Calculated properties

[DFT-LDA] Ga7N2P5 [R3m], +1% biaxial strain in the (0001) plane: calculated band gap = 0.00 eV
[GGA-PBEsol] MgZn3O4 [Amm2]: calculated band gap = 1.22 eV [experimental value: MgZn3O4 (alloy, P63mc): band gap 3.83 eV (film, optical absorption)]
[LAK] InGaN2 [P3m1]: calculated band gap = 0.87 eV [experimental value: In0.5Ga0.5N (alloy, wurtzite, P63mc): band gap 1.75 eV (film, 295 K, optical absorption)]
[GGA-PBE] Li4NCl [R-3m], -1% biaxial strain in the (0001) plane: calculated band gap = 1.92 eV
[HSE] LaOH [Fddd], at 9 GPa: calculated band gap = 3.08 eV
[r²SCAN] HfPtSi [F-43m], on the lattice of TiPtSi: calculated band gap = 1.63 eV
[PBE0@PBE] TlAlSe2 [I4/mcm]: calculated band gap = 1.44 eV
[GGA-PBEsol] InP, -3% biaxial strain in the (001) plane: calculated band gap = 0.61 eV [experimental value: unstrained InP (sphalerite, F-43m): band gap 1.35 eV (at Γ)]
[PBE+D3] AlGaO3 [R3c], +2% biaxial strain in the (11-20) plane: calculated band gap = 3.29 eV [experimental value: AlGaO3 (alloy, R-3c): band gap 6.45 eV (film, XPS energy-loss onset)]
[HSE06@PBE] SnGeC14 [P-42m]: calculated band gap = 2.79 eV
[PBE+D3(BJ)] Cd4SeTe3 [P3m1], -2% biaxial strain in the (0001) plane: calculated band gap = 0.27 eV
[GGA-PBEsol] SnGe2SeTe2 [P3m1], -0.75% biaxial strain in the (0001) plane: calculated band gap = 0.31 eV
[HSE06@PBE] SrZn2PAs [P3m1]: calculated band gap = 1.34 eV
[GGA-PBEsol] LuAg2 [I4/mmm], on the lattice of ScAg2: calculated band gap = 0.00 eV
[PBE0] Sb2S3 [P-3m1]: calculated band gap = 1.35 eV [experimental value: Sb2S3 (Pnma): band gap 1.78 eV (direct)]
[r²SCAN+rVV10] ScPb2TaO6 [Amm2], +1% uniaxial strain along [001]: calculated band gap = 3.27 eV